r2SCAN predicts that Li2N4ReW (Pmma) has a formation enthalpy of -0.7 eV/atom. r2SCAN gives Hf3O8Si (I-42m) a formation enthalpy of -3.6 eV/atom. r2SCAN+rVV10 gives Ag11As3GeMnSe16 (Cm) a formation enthalpy of -0.1 eV/atom. r2SCAN+rVV10 predicts that Cl3GaNi12Te20 (C2/m) has a formation enthalpy of -0.3 eV/atom. r2SCAN gives ordered Hf0.5Ti0.5O2 (P21/c) a formation enthalpy of -3.5 eV/atom. Experimentally, HfTiO4 (orthorhombic alpha-PbO2 type, disordered, Pbcn) has a formation enthalpy of -2034 kJ/mol, or -3.513 eV/atom (powder, 298 K, oxide-melt solution calorimetry with tabulated oxide enthalpies). r2SCAN+U gives AlTi15O32 (Fmmm) a formation enthalpy of -3.2 eV/atom. r2SCAN predicts that Ga4InO15Sc3TiZn (C2) has a formation enthalpy of -2.7 eV/atom. r2SCAN predicts that Ge4InNaNi30Zn20 (C2/m) has a formation enthalpy of -0.2 eV/atom. r2SCAN predicts that Y17Ga6CmO36 (Cm) has a formation enthalpy of -3.4 eV/atom. r2SCAN gives Ba3Pt2Si3Zn (P-62m) a formation enthalpy of -0.7 eV/atom. r2SCAN+rVV10 predicts that Ba8S3Sb2Te2 (C2/m) has a formation enthalpy of -1.8 eV/atom. r2SCAN+rVV10 gives Cs2PbSnTe4 (P-1) a formation enthalpy of -0.7 eV/atom.